* Y₂Ni₁₂As₇ in P6̄, geometry optimized at the r²SCAN level: PBEsol average carrier speed at the Fermi level 2.03 ×10⁵ m/s
* Mg at the Σ13 (431)[-111] symmetric tilt grain boundary in bcc Mo, one solute atom per 1.01 nm²: PBEsol (remark: only its sign in r2SCAN was checked against measurements) Rice-Wang ΔW_sep per solute, most favorable free-surface site on either side of the fracture (< 0 embrittling) -1.47 eV
* elementary step SiI₂CH₃* + * → CH₃* + SiI₂* on Cu(111): rev-vdW-DF2 (remark: this method missed its lab check; the barrier may be too low, as DFT didn't follow the whole path) activation energy (Ea) relative to the adsorbed reactant state 1.39 eV
* wurtzite Al0.67Sc0.33N with Zn on 18.8% of the cation sites and compensating vacancies on 6.25% of the N sites, stress-free, one quasi-random Al23Sc16Zn9N45 cell, lowest unconstrained path found for polarization reversal in 48 formula units: PBEsol (remark: not checked against measurements) ΔEsw (switching barrier) 18.3 meV per formula unit
* alpha-cristobalite SiO₂ (101) surface, single silanol coverage 4.9 /nm², reaction O-H* + SiMe3Cl + NMe3 → O-SiMe3* + NMe3·HCl (first ligand exchange), surface cell area 1.63 nm²: HSE06-D3(BJ)//r²SCAN+rVV10 (remark: not checked against measurements) co-adsorption energy of the two molecules in the initial state, with negative values meaning binding -1.56 eV, energy of the separated products relative to the separated reactants -1.02 eV, reaction energy ΔE, separated reactants → separated products, at the most favorable site found -1.11 eV, E(adsorbed products) − E(separated reactants), before desorption -1.50 eV, desorption energy E_des (gaseous product) 0.47 eV
* single H2O inserted into amorphous In-Ga-Zn oxide (2:1:3 cation ratio) as an intact molecule or an OH pair, at a site beside a void where it rests at charge 0 as two hydroxyls, with O bonded to Zn at 2.08 Å, In at 2.20 Å, In at 2.30 Å, and O bonded to Zn at 2.00 Å, Zn at 2.01 Å, Zn at 2.31 Å: HISS (remark: a learned potential made the glass; not checked against measurements, and a related check on crystals missed; one site in one model; includes a lasting rearrangement of the glass) dissociation energy ΔE_diss (intact molecule → two hydroxyls) -0.57 eV
* tungsten at the Σ5 [001](310) symmetrical tilt grain boundary in fcc iridium, solute concentration per unit boundary area: 1.07 nm⁻²: RPBE (remark: the same calculation in r2SCAN missed its lab check) energy change on moving the solute from its most stable bulk Ir site to the most stable segregation site (negative if bound) -0.29 eV
* gas-phase dissociative ionization e⁻ + Zr(NEt2)2 → Zr(NEt2) + NEt2⁺ (rearranged) + 2 e⁻: B2GP-PLYP-D3(BJ)//ωB97X-D3(BJ) (remark: not checked against measurements; a ground state's spin is unsure) thermochemical threshold at 0 K 8.98 eV
* diamond cubic Si in Fd-3m, interstitial Zr, net spin 3 μB at charge +1 and 2 μB at charge 0: HSE06 + one-dimensional multiphonon theory (remark: the spin is unsure; from an extrapolated curve; other routes probably dominate; such values missed their lab check badly, and real capture can be far faster) direct MPE electron capture cross section at room temperature (initial charge +1) 4.2e-15 cm², direct MPE electron capture cross section at 150 K (initial charge +1) 1.7e-15 cm², direct MPE electron capture cross section at 450 K (initial charge +1) 8.9e-15 cm², direct multiphonon rate coefficient for electron capture at room temperature into the defect with initial charge q = +1 8.7e-08 cm³/s, activation energy of the electron capture cross-section near 300 K, charge state +1 0.05 eV
* aqueous cleavage of the Al-O bond of Al(OH)2(H2O)-OSi(OH)3 (a cluster model of a silicate of Al) by acid hydrolysis with H3O⁺, 3 additional explicit water molecules, 1 M etchant, hydrolysis: r²SCAN-D4/SMD//B3LYP-D4 (remark: this method missed its lab check; the metal has fewer neighbors than in many solids, so may react far more easily than its film; the metal may hold too few waters; ωB97M-V's barriers on metals are below measured ones; forms with a further bridge, which can be much lower, were left out) Gibbs energy of activation at 25 °C taken as the largest increase from the reactants or any preceding minimum 39.9 kJ mol⁻¹, log₁₀(k_TST/s⁻¹) per bond (25 °C, [etchant] = 1 M) 5.8
* non-centrosymmetric orthorhombic HfO₂ (Pca2_1) with a cation-site Al fraction of 12.5%, a compensating O-site vacancy fraction of 3.12% and the dopants filling neighbouring cation sheets one at a time perpendicular to the a direction, relaxed lattice, Hf₂₈Al₄O₆₂ simulation cell: r²SCAN (remark: not checked against measurements) cell length a 5.264 angstrom, lattice parameter b 4.996 angstrom, c-axis lattice constant 5.055 angstrom
* an isolated pair of neutral Rb and Lu atoms, lowest electronic state found, relative to the separate atoms: scalar-relativistic ωB97M-V (remark: not checked against measurements) energy relative to the separated atoms at R = 1.4 Å 46.04 eV, energy relative to the separated atoms at R = 1.5 Å 32.55 eV, energy relative to the separated atoms at R = 1.6 Å 23.23 eV, energy relative to the separated atoms at R = 1.8 Å 12.19 eV, energy relative to the separated atoms at R = 2 Å 6.534 eV, energy relative to the separated atoms at R = 2.2 Å 3.563 eV
* C in Fd-3m, in compression along [111], other stresses relaxed: r²SCAN dilatation ΔV/V0 at an applied compressive strain of 24% -17.8 %, dilatation ΔV/V0 at an applied compressive strain of 26% -18.3 %, dilatation ΔV/V0 at an applied compressive strain of 27.2% -17.5 %, dilatation ΔV/V0 at an applied compressive strain of 27.7% -17.1 %, dilatation ΔV/V0 at an applied compressive strain of 28% -16.8 %, dilatation ΔV/V0 at an applied compressive strain of 28.5% -16.3 %
* the gas-phase dissociation SiMe3I⁺ → SiMe2I + CH3⁺: ωB97M-V//ωB97X-D3(BJ) (remark: not checked against measurements) energy change on dissociation at 0 K 4.93 eV
* HNEtMe adsorbed on bare NiAl(110), 1.08 intact molecules per nm²: r²SCAN+rVV10 energy cost of deforming the surface to its adsorbed geometry 0.13 eV, deformation energy of the adsorbate 0.10 eV, interaction energy between the deformed adsorbate and the deformed surface -1.44 eV, dispersion component of the adsorption energy from the nonlocal correlation functional -0.32 eV
* gaseous SiH(OSiH3), name: hydrido(siloxo)silicon: CCSD(T)//ωB97X-D3(BJ) (remark: not checked against measurements) vertical ionization energy 9.05 eV, adiabatic ionization energy (AIE) 8.42 eV, electron affinity at the fixed neutral geometry 0.40 eV, adiabatic electron affinity (EA_a) 0.67 eV, vertical photodetachment energy of the anion 0.90 eV
* gaseous BiBr2, name: bismuth dibromide: binary-encounter-Bethe (BEB) theory on Hartree-Fock orbitals with an ωB97M-V threshold (remark: not checked against measurements) σ_ion (total, electron impact, 10 eV) 0.302 Å², σ_ion (total, electron impact, 12 eV) 1.05 Å², σ_ion (total, electron impact, 15 eV) 3.51 Å², σ_ion (total, electron impact, 20 eV) 6.84 Å², σ_ion (total, electron impact, 30 eV) 10.5 Å², σ_ion (total, electron impact, 50 eV) 12.7 Å²
* regular zinc-oxygen bond near the interface of amorphous Al₂O₃ on amorphous InGaZn₄O₇, 0.2 Å into the amorphous Al2O3 from interface 1, total charge 0, reaction: Zn-O + H2O → Zn-OH + H-O: r²SCAN+rVV10 (remark: one path at one site in one model; not checked against measurements) forward reaction barrier 1.39 eV, back-reaction barrier, Eb,rev 1.29 eV, energy change of the reaction (products minus reactants) 0.10 eV
* orthorhombic IrF₆: rev-vdW-DF2 (remark: open d shells are described poorly without a U) cell volume per atom 15 Å^3/atom; vs measured: volume 14.22 Å³/atom (diffraction)
* CpH adsorbed on Ni/Si-terminated NiSi(111): rev-vdW-DF2 d_min(C–Si), adsorbate C to surface Si 1.90 angstrom, d_min(C–Ni), adsorbate C to surface Ni 2.12 angstrom, maximum C–C bond distance in the adsorbate 1.55 angstrom
* monoclinic HfO2 in P21/c, W on Hf's site next to interstitial H, charge -1, C1 symmetry: HSE06 at r²SCAN's lattice H–W bond length at the defect 1.646 angstrom
* Ca₂Pd₃Ge in R3̄m: TASK (remark: not checked against measurements) ρ₀λ product along a (constant mean free path approximation) 25.5 ×10⁻¹⁶ Ω m², ρλ along the c axis at constant λ 14.4 ×10⁻¹⁶ Ω m², ρλ averaged over directions at constant λ 20.3 ×10⁻¹⁶ Ω m²
* neutral I atom interacting with a neutral Ir atom in vacuum, screened-to-unscreened ratio of the internuclear potential, for the lowest state found: scalar-relativistic r²SCAN (remark: not checked against measurements) screening function of the repulsive pair potential at 0.4 Å 0.0593, screening function of the repulsive pair potential at 0.45 Å 0.0464, screening function of the repulsive pair potential at 0.5 Å 0.0371, screening function of the repulsive pair potential at 0.6 Å 0.0248, screening function of the repulsive pair potential at 0.7 Å 0.0167, screening function of the repulsive pair potential at 0.8 Å 0.0113
* gaseous SnCl(NMe2), name: chloro(dimethylamido)tin: binary-encounter-Bethe (BEB) theory on Hartree-Fock orbitals with an ωB97M-V threshold (remark: not checked against measurements) σ_ion (total, electron impact, 70 eV) 15.6 Å², σ_ion (total, electron impact, 100 eV) 14.8 Å², σ_ion (total, electron impact, 200 eV) 11.3 Å², σ_ion (total, electron impact, 500 eV) 6.47 Å², σ_ion (total, electron impact, 1000 eV) 3.88 Å²